DFT-LDA predicts that defect chalcopyrite ZnIn2Te4 (biaxial ε_∥ = +1%, (001) plane) has a cell volume per atom of 32.0 A^3/atom. SevenNet-l3i5 (machine-learned potential) predicts that NaLaHfTiO6 in F-43m has a heat of formation of -3.09 eV/atom. GGA-PBEsol gives LaAl2Ge2 in P-3m1 a cell volume per atom of 22.0 A^3/atom. When LaAl2Ge2 (P-3m1) is measured, the volume is 22.43 Å³/atom (diffraction). GGA-PBEsol predicts that Ni4TiPbO8 in F-43m (keeping the Ni4TiGeO8 lattice) has a net magnetic moment μ of 0.54 μ_B/atom. SevenNet-l3i5+D3(BJ) (machine-learned potential) predicts that Sn4S3Se5 in Cm has a shear modulus (VRH average) of 16.34 GPa, an E_VRH of 41.57 GPa and a ν_H of 0.272. GGA-PBEsol gives Al2NP in R3m a stiffness matrix element C44 of 48.22 GPa. r²SCAN gives Ga5AlP5As in Cm (remark: doubtful: it includes the strain energy of another functional's geometry) a heat of formation of -0.36 eV/atom. GGA-PBEsol predicts that Sn3CGe2 in I-4m2 has a heat of formation of 0.46 eV/atom. EAM (force field) predicts that MgAg in R-3m (biaxial ε_∥ = -1.5%, (0001) plane) (remark: doubtful: it relaxed to a cell whose proportions differ from the given one's by over 8%) has a strain energy E_s of 3.764 meV per atom and a mean in-plane stress (negative in compression) of -2.162 GPa. GGA-PBEsol gives Sr2HfTiO6 in C2/m (on the lattice of Sr2HfSnO6) (remark: doubtful) a CBM effective mass of 0.75 m_e. GGA-PBE predicts that Mg2HgZnO4 in P4mm (ordered P4mm structure with 29% unlike-atom pairs) has a unit-cell parameter a of 3.011 Å, a c-axis lattice parameter of 10.40 Å, a density ρ of 6.666 g/cm3 and a mean nearest-neighbour distance of 2.077 Å. GGA-PBE predicts that BaGeF6 in R-3m has a unit-cell parameter a of 7.497 Å, a c-axis lattice parameter of 7.219 Å, a density ρ of 4.592 g/cm3, a mean nearest-neighbour distance of 1.964 Å, a minimum distance from F to its nearest neighbors of 1.835 Å and a longest F bond length in the first coordination shell of 1.835 Å. In experiments on BaGeF6 (R-3m), a = 7.3, c = 7.11 Å (BaSiF6 type) and the density is 4.56 g/cm³. PET-OMat-S+D3(BJ) (machine-learned potential) predicts that 1T-HfSe2 (under 2 GPa) (remark: without LO-TO splitting) has a highest Γ-point phonon frequency of 227 cm^-1. GGA-PBEsol gives Cs3AlO3 in P2_1/c (+3% [100]/[010] shear strain) a mean nearest-neighbour distance of 2.242 Å, a minimum distance from Al to its nearest neighbors of 1.758 Å and a longest Al bond length in the first coordination shell of 1.844 Å. MACE-MPA-0 (machine-learned potential) predicts that InGaAl2O6 in Cm (biaxial ε_∥ = +1.5%, (010) plane) has a cell volume per atom of 11.4 A^3/atom. HSE06@PBE predicts that Na2TaNbO6 in Fm-3m (under 12 GPa) has a theoretical band gap E_g of 3.92 eV.